DFT results

When SnPd4Si (Pnma, No. 62) is calculated with r²SCAN+rVV10, the magnetic moment is 0.00 μB/atom. When the (001) face of Ni3Ca5 (I4/mcm, No. 140) (spin-paired calculation) is calculated with DFT (r2SCAN), the surface formation energy is 0.59 J/m². When WC-type chromium monocarbide is calculated with DFT (r2SCAN), the bulk modulus B is 362 GPa. When Cd2SrP2 (P-3m1, No. 164) is calculated with AFQMC on cohesion (against r²SCAN), the ΔE_coh (AFQMC − DFT) is -0.07 eV/atom. When ZnSiAsP (I2_12_12_1, No. 24) is calculated with r²SCAN+rVV10, the volume per atom is 20.0 Å^3/atom. We ran hybrid DFT (HSE06) on MnCa4O5 (C2/m, No. 12) and found that its volume per atom is 13.2 Å^3/atom. We ran hybrid DFT (HSE06) on ZnZrN2 (R-3m) and found that its calculated band gap Eg is 2.32 eV. When Al4Bi2O9 (Pbam, No. 55) is calculated with the RPA on the volume (on r²SCAN's orbitals), the volume in the random-phase approximation is 12.02 Å^3/atom. Experiment gives Al4Bi2O9 (Pbam) a volume of 11.87 Å³/atom (diffraction). When brownmillerite GaScSr2O5 is calculated with DFT (r2SCAN), the D_calc is 4.82 g/cc, the decomposition energy (negative if stable) is -29 meV atom⁻¹ and the cohesion energy is 5.82 eV/atom. When orthorhombic BiSbSe3 (Pnma) is calculated with r²SCAN+rVV10, the magnetic moment is 0.00 μB/atom. We ran DFT (r2SCAN) on YLa3O6 (Cm, No. 8) and found that its D_calc is 6.19 g/cc, its decomposition energy (negative if stable) is 20 meV atom⁻¹ and its cohesion energy is 7.01 eV/atom. When Cu2GeSeS2 (Cmc2_1, No. 36) is calculated with DFT (r2SCAN), the volume per atom is 19.3 Å^3/atom. When Cd5Te4Se (I-4) is calculated with r²SCAN+rVV10, the magnetic moment is 0.00 μB/atom. When the (101) face of Be2MgSe3 (Cc, No. 9) is calculated with DFT (r2SCAN), the surface formation energy is 0.48 J/m². When the (110) face of SnSr2S4 (Ama2, No. 40) is calculated with r²SCAN+rVV10, the surface formation energy is 0.48 J/m². We ran the RPA on the bulk modulus (on r²SCAN's orbitals) on Ti2AlN (P63/mmc) and found that its bulk modulus K calculated within the RPA is 159.8 GPa. Experimentally, it has a bulk modulus of 176.3 GPa (ultrasonic pulse echo). We ran derived from the RPA on a second structure type (on r²SCAN's orbitals) on rock-salt lead polonide and found that its abs(E_RPA − E_RPA(zinc blende)) is 315 meV atom⁻¹. We ran hybrid DFT (HSE06) on ScO2 (scandium dioxide) (C2/m, No. 12) and found that its calculated smallest valence-to-conduction band separation at the same k-point is 5.53 eV. We ran DFT (r2SCAN) on Ca2SrP2 (P-3m1, No. 164) and found that its E_f is -1.35 eV/atom. When HgRhLa (P-62m, No. 189) is calculated with DFT (r2SCAN), the bulk modulus B is 92 GPa. When the (21-31) face of VY6O12 (R-3, No. 148) is calculated with DFT (r2SCAN), the ionization potential (IP) is 5.89 eV. When the (21-31) surface of La2Mn3Cu9As7 (P-6) is calculated with DFT (r2SCAN), the surface formation energy is 0.88 J/m². We ran DFT (r2SCAN) on AlTi3O (Cmcm, No. 63) and found that its modulus of rigidity (G) is 88 GPa and its modulus of elasticity in tension is 223 GPa. We ran r²SCAN+rVV10 on C4H2O2SCl2 (C2/c) and found that its magnetic moment is 0.00 μB/atom. We ran DFT (r2SCAN) on the (011) surface of CuV2O6 (P-1) and found that its surface formation energy is 0.52 J/m². We ran r²SCAN0 on Lu4CsF13 (Cm, No. 8) and found that its calculated Eg (with SOC) is 9.51 eV, its D_calc is 6.00 g/cc and its decomposition energy (negative if stable) is 62 meV atom⁻¹. In experiments on Lu4CsF13 (phase not stated), the density is 5.8 g/cm³. When B2 AlIr is calculated with DFT (r2SCAN), the volume per atom is 13.4 Å^3/atom. When Ga4Au3Sr (P4/mmm, No. 123) is calculated with DFT (r2SCAN), the bulk modulus B is 79 GPa. We ran DFT (r2SCAN) on the (0001) face of AlTi8C4 (P6_3/mmc, No. 194) and found that its vacuum work function is 4.65 eV. We ran r²SCAN+U on Mo2MgLa4O12 (P-1, No. 2) and found that its maximum local moment m_max is 0.49 μB, its magnetization is 0.00 T and its energy gain of the FM state over the most stable alternative spin configuration is -1.3 meV per magnetic atom. When zircon-type lutetium orthovanadate is calculated with DFT (r2SCAN), the E_f is -3.25 eV/atom. We ran hybrid DFT (HSE06) on Ca5B4SeO14 (P4/mnc, No. 128) and found that its calculated smallest valence-to-conduction band separation at the same k-point is 4.44 eV.